DFT results

According to r2SCAN, PdTe2 (space group Pa-3) has a unit-cell edge length a of 6.666 Å, a mass density of 8.108 g/cc and a mean distance to the closest neighbouring atom of 2.759 Å. As measured, PdTe2 (Cd(OH)2 (C6) type, P-3m1) has a density of 8.3 g/cm³ (single crystal, X-ray density).
According to r2SCAN, La2Cu2AlInGa4 (space group Pmm2) (-0.75% equibiaxial strain in (100)) has a unit-cell edge length a of 4.317 Å, a lattice constant b of 4.283 Å, a c-axis lattice parameter of 10.64 Å, a mass density of 6.967 g/cc, a mean distance to the closest neighbouring atom of 2.596 Å and a shortest Ga–neighbor distance in the first coordination shell of 2.384 Å.
At the rev-vdW-DF2 level, VPt2SSe5 (space group Cm) shows a unit-cell edge length a of 12.77 Å, a lattice constant b of 3.644 Å, a c-axis lattice parameter of 8.121 Å, a mass density of 7.804 g/cc, a mean distance to the closest neighbouring atom of 2.446 Å and an angle β between the conventional lattice vectors a and c of 102.1 degrees.
At the r2SCAN level, Hf3Rh2PdAl3 (space group P-62m) (-3% equibiaxial strain in (0001)) shows a unit-cell edge length a of 6.916 Å, a c-axis lattice parameter of 3.610 Å, a mass density of 10.31 g/cc, a mean distance to the closest neighbouring atom of 2.622 Å, a shortest Pd–neighbor distance in the first coordination shell of 2.524 Å and a maximum distance from Pd to its first-shell neighbors of 2.524 Å.
According to HSE06, BeCd3S2Se2 (space group R3m) has a unit-cell edge length a of 4.069 Å, a c-axis lattice parameter of 40.49 Å, a mass density of 4.877 g/cc and a mean distance to the closest neighbouring atom of 2.418 Å.
At the HSE06 level, MgZn3STe3 (space group Amm2) shows a unit-cell edge length a of 4.274 Å, a lattice constant b of 8.557 Å, a c-axis lattice parameter of 12.11 Å, a mass density of 4.766 g/cc, a mean distance to the closest neighbouring atom of 2.558 Å and a shortest Zn–neighbor distance in the first coordination shell of 2.427 Å.
According to r2SCAN+rVV10, TiSTe (space group P3m1) has a unit-cell edge length a of 3.592 Å, a c-axis lattice parameter of 19.06 Å, a mass density of 4.853 g/cc and a mean distance to the closest neighbouring atom of 2.534 Å.
According to r2SCAN, Ta5Pd2 (space group I4/mmm) has a unit-cell edge length a of 3.286 Å, a c-axis lattice parameter of 22.21 Å, a mass density of 15.47 g/cc and a mean distance to the closest neighbouring atom of 2.773 Å.
At the PBEsol level, alpha-CsReO4 (space group I41/amd) (at 6 GPa) shows a unit-cell edge length a of 5.466 Å, a c-axis lattice parameter of 14.09 Å, a mass density of 6.043 g/cc, a shortest Cs–neighbor distance in the first coordination shell of 2.863 Å, a maximum distance from Cs to its first-shell neighbors of 2.863 Å and a volumetric change of -17.07 %. In the lab, CsReO4 (orthorhombic H0_4, Pnma) at ambient pressure shows a density of 4.99 g/cm³.
At the r2SCAN level, NaBiTi2O6 (space group R3) (+1.2% equibiaxial strain in (0001)) shows a unit-cell edge length a of 5.530 Å, a c-axis lattice parameter of 13.53 Å, a mass density of 5.888 g/cc, a mean distance to the closest neighbouring atom of 1.981 Å, a shortest Bi–neighbor distance in the first coordination shell of 2.301 Å and a maximum distance from Bi to its first-shell neighbors of 2.478 Å. Experimentally, unstrained Na0.5Bi0.5TiO3 (alloy, rhombohedral perovskite, R3c) has a density of 6.01 g/cm³ (ceramic, X-ray density, powder XRD Rietveld).
At the r2SCAN level, SnC (space group R3m) shows a unit-cell edge length a of 3.570 Å, a c-axis lattice parameter of 70.00 Å, a mass density of 6.742 g/cc, a mean distance to the closest neighbouring atom of 2.186 Å and a minimum nearest-neighbour distance for Sn of 2.185 Å.
According to HSE06, Be4Zn2Se5Te (space group P3m1) has a unit-cell edge length a of 3.816 Å, a c-axis lattice parameter of 18.93 Å, a mass density of 4.793 g/cc, a mean distance to the closest neighbouring atom of 2.286 Å, a shortest Te–neighbor distance in the first coordination shell of 2.380 Å and a maximum distance from Te to its first-shell neighbors of 2.627 Å.
At the HSE06 level, BaHfN2 (space group P4/nmm) shows a unit-cell edge length a of 4.107 Å, a c-axis lattice parameter of 8.402 Å, a mass density of 8.056 g/cc and a mean distance to the closest neighbouring atom of 2.224 Å. When it is measured, a = 4.128, c = 8.382 Å (powder, diffraction).
At the r2SCAN level, Sr3CaAu6Ag2 (space group F222) shows a unit-cell edge length a of 7.664 Å, a lattice constant b of 9.522 Å, a c-axis lattice parameter of 16.39 Å, a mass density of 9.444 g/cc, a mean distance to the closest neighbouring atom of 2.906 Å and a shortest Ca–neighbor distance in the first coordination shell of 3.265 Å.
According to r2SCAN, TaHf7N4 (space group P3m1) has a unit-cell edge length a of 3.201 Å, a c-axis lattice parameter of 20.51 Å, a mass density of 13.56 g/cc, a mean distance to the closest neighbouring atom of 2.246 Å, a shortest N–neighbor distance in the first coordination shell of 2.210 Å and a maximum distance from N to its first-shell neighbors of 2.272 Å.
At the PBEsol level, SrCoZn3 (space group Pm-3m) (under 15 GPa pressure) shows a unit-cell edge length a of 4.375 Å, a mass density of 6.794 g/cc, a mean distance to the closest neighbouring atom of 2.369 Å and an avg. NN distance at the Sr site (12 neighbors) of 3.094 Å.
According to r2SCAN, Mg8Ag6AlGa (space group I4/mmm) has a unit-cell edge length a of 4.742 Å, a c-axis lattice parameter of 25.91 Å, a mass density of 5.349 g/cc and a mean distance to the closest neighbouring atom of 2.854 Å.
According to HSE06, Sn4SeS3 (space group Pm) (-1.2% equibiaxial strain in (010)) has a unit-cell edge length a of 5.986 Å, a lattice constant b of 4.075 Å, a c-axis lattice parameter of 8.651 Å, a mass density of 5.380 g/cc, a mean distance to the closest neighbouring atom of 2.643 Å and a shortest Se–neighbor distance in the first coordination shell of 2.767 Å.
According to r2SCAN, In2Te (space group Fmm2) has a unit-cell edge length a of 4.528 Å, a lattice constant b of 12.17 Å, a c-axis lattice parameter of 7.147 Å, a mass density of 6.025 g/cc and a mean distance to the closest neighbouring atom of 3.090 Å. Measurements on In2Te (phase not stated) find a density of 6.47 g/cm³.
According to r2SCAN+rVV10, C10H22MnN4O16P4 (space group P-1) (under 7.5 GPa pressure) has a unit-cell edge length a of 6.556 Å, a lattice constant b of 8.411 Å, a c-axis lattice parameter of 8.563 Å, a mass density of 2.420 g/cc, a mean distance to the closest neighbouring atom of 1.174 Å and a shortest P–neighbor distance in the first coordination shell of 1.493 Å. In the lab, C10H22MnN4O16P4 (P-1) shows a = 7.441, b = 8.566, c = 9.68 Å (single crystal, 153 K, single-crystal X-ray diffraction, on the paper's own axes).
According to r2SCAN, ReNiSn (space group P-43m) (at 20 GPa) has a unit-cell edge length a of 5.680 Å, a mass density of 13.18 g/cc, a mean distance to the closest neighbouring atom of 2.456 Å, a shortest Ni–neighbor distance in the first coordination shell of 2.449 Å, a maximum distance from Ni to its first-shell neighbors of 2.470 Å and a volumetric change of -9.052 %.
At the r2SCAN level, In2AlP3 (space group C2/m) (+1.5% equibiaxial strain in (001)) shows a unit-cell edge length a of 6.211 Å, a lattice constant b of 4.553 Å, a c-axis lattice parameter of 8.599 Å, a mass density of 4.817 g/cc, a mean distance to the closest neighbouring atom of 2.517 Å and a shortest P–neighbor distance in the first coordination shell of 2.272 Å.
At the PBEsol level, MnNi2In3 (space group P4/mmm) (at 3 GPa) shows a unit-cell edge length a of 3.036 Å, a c-axis lattice parameter of 9.838 Å, a mass density of 9.462 g/cc, a mean distance to the closest neighbouring atom of 2.683 Å, a shortest In–neighbor distance in the first coordination shell of 2.660 Å and a maximum distance from In to its first-shell neighbors of 3.155 Å.
At the HSE06 level, Ba2ZnO3 (space group Immm) (+2% [100] uniaxial strain) shows a unit-cell edge length a of 3.798 Å, a lattice constant b of 4.240 Å, a c-axis lattice parameter of 13.20 Å, a mass density of 6.064 g/cc, a mean distance to the closest neighbouring atom of 2.235 Å and a maximum distance from Ba to its first-shell neighbors of 2.846 Å.